* Zn2NiCo (space group Fm-3m): PBEsol+DMFT largest paramagnetic-state d-shell local moment at long times 0.281 μ_B, maximum instantaneous local moment of a d shell 1.344 μ_B, quasiparticle mass renormalisation 1.634
* AlInTe3 (space group P21/c): PBEsol+D3(BJ) directionally averaged hole effective mass (harmonic mean) 0.679 m_0
* HfZrSn (space group Pnma), (010) surface, 9.6 Å film: GGA-PBEsol DOS within ~0.2 eV of EF 1.208 states/eV per atom
* Al9NiPt5 (space group P3m1), V_Al^{0} defect (site 4 of 9), 45 atoms per supercell: HSE (remark: doubtful) DOS within ~0.4 eV of EF 0.203 states/eV per atom
* Pb6SeS3Te2 (space group C2): PET-OMAD-S (machine-learned potential) formation enthalpy -0.46 eV/atom
* Mo2CSi(11-20) surface (space group P-6m2), 8.9-Å-thick slab: r2SCAN+SOC DOS within ~0.2 eV of EF 0.489 states/eV per atom
* AlInLa (space group P-6m2): GGA-PBEsol volume 25.2 Å³/atom
* Fr2Te3 (space group Cmc21): PET-MAD-S 1.6 (machine-learned potential) lowest optical phonon frequency at Γ (imaginary shown as negative) 19.99 cm-1
* Al3Mo2V2 (space group R-3m), Ta_Mo defect, 1 of 8 replaced: HSE substitution energy 0.58 eV
* NiZr2Si2 (space group C2/m), In_Si defect (4-fold site), 1 of 12 replaced: HSE substitution energy 2.01 eV
* Co2MnMo (space group P4/mmm), H_i^{0} defect, 32-atom supercell, referenced to the pure elements: r2SCAN+rVV10 (remark: doubtful: it includes the strain energy of another functional's geometry) E_form 0.02 eV
* SrMg5Se6 (space group C2/m): DFT-LDA effective mass of electrons 0.14 m_0
* AgAuSr (space group Pnma): r²SCAN formation enthalpy -0.58 eV/atom
* Al2PtIrMg4 (space group P-6m2): HSE12 DOS within ~0.4 eV of EF 0.377 states/eV per atom
* Sr6IrRh (space group Amm2): HSE DOS within ~0.4 eV of EF 0.498 states/eV per atom
* CuSc3(010) surface (space group Immm), 9.5-Å-thick slab: r2SCAN+D3(BJ) surface energy γ 1.41 J m⁻²
* RuSeTe (space group P21/c), P_Te defect, 1 of 8 replaced: r²SCAN unit cell dimension a 6.390 Å, unit cell dimension b 6.189 Å, lattice parameter c 6.398 Å, average distance from the dopant site to its 4 nearest neighbors 2.472 Å, ΔV_atom/V_atom -2.219 %
* RbFr4Br5(100) surface (space group Immm), 10.2-Å-thick slab: optPBE-vdW electron affinity (EA) 2.20 eV
* MoLa2O6 (space group I41/acd): r2SCAN+rVV10 computed largest energy gap near the Fermi level 3.043 eV, computed energy of the lowest unoccupied state relative to the highest occupied state 3.043 eV [experiment: optical gap = 3.65 eV (at an unstated temperature, by reflection spectroscopy, on a powder)]
* Ga2Ti6C (space group P4/mmm): r2SCAN+D3(BJ)-ATM DOS within ~0.4 eV of EF 0.934 states/eV per atom
* NiHfGe2(100) surface (space group Pmn21), 3.9-Å-thick slab: DFT-LDA (remark: doubtful) work function 4.97 eV
* AlHf2N MAX phase(11-20) surface, 7.9-Å-thick slab: r²SCAN surface energy γ 2.16 J m⁻²
* ZrGe (zirconium monogermanide) (space group Pnma), Sb_Ge defect, 1 of 16 replaced: DFT-LDA DOS within ~0.4 eV of EF 0.348 states/eV per atom
* pyrochlore lutetium pyrogermanate (space group Fd-3m), Sb_Ge defect, 1 of 8 replaced: rev-vdW-DF2 (remark: doubtful: it includes the strain energy of another functional's geometry) substitution energy 3.38 eV